crystal; space group; system; theory; result; experiment
MoSiC2; P3m1; +1.6% biaxial strain in the (0001) plane; DFT-PBEsol; "N(E) within ~0.2 eV of EF 0.304 states/eV per atom; mean Fermi velocity ⟨vF⟩ 3.405 10⁵ m/s"; -
W2CoPt; Pmm2; under 2 GPa; DFT-PBEsol; volume per atom 13.9 A^3/atom; -
Hf4Ti2C3N3; Pm; shear strain of +6.75% between the [001] and [010] directions; DFT-PBE; "N(E) within ~0.4 eV of EF 0.269 states/eV per atom; ΔE vs. the undeformed cell 29.75 meV/atom; tangential stress 12.23 GPa"; -
Ta2W; Fmmm; -0.75% axial strain in the [100] direction; DFT-PBEsol; "lattice parameter a 3.197 angstrom; lattice parameter b 4.626 angstrom; unit-cell edge length c 13.67 angstrom; density 17.93 g/cm³; mean distance to the closest neighbouring atom 2.748 angstrom; shortest bond length from W to its first coordination sphere 2.748 angstrom"; -
AgCuIn4; I422; -; DFT-PBEsol; N(E) within ~0.2 eV of EF 0.387 states/eV per atom; -
IrAg3N; Pm-3m; -; DFT-PBEsol; formation energy from the elements 0.99 eV atom⁻¹; -
GaAl3N4; P-4m2; -; HSE06@PBE; calculated bandgap 4.52 eV; Al0.75Ga0.25N (alloy, wurtzite, P63mc): band gap 5.25 eV (film, 300 K, deep-UV photoluminescence)
MgZnSn4O10; Amm2; -; DFT-PBEsol; effective mass of electrons 0.23 m0; -